r2SCAN meta-GGA run on Sr₂TiTaO₆ in P4/mmm, strained +0.75% in shear between [110] and [001] finished: density of states within about 0.2 eV of the Fermi level = 0.213 states/eV per atom, energy relative to the unstrained cell = 0.197 meV/atom, shear stress = 0.681 GPa
PET-OMAD-S+D3(BJ) (machine-learned potential) run on 24R-carborundum, +2.4% [1-100] uniaxial strain finished: volume = 10.3 Å³ per atom [experiment: unstrained SiC (24-layer polytype, R3m): volume = 10.37 Å³/atom (diffraction)]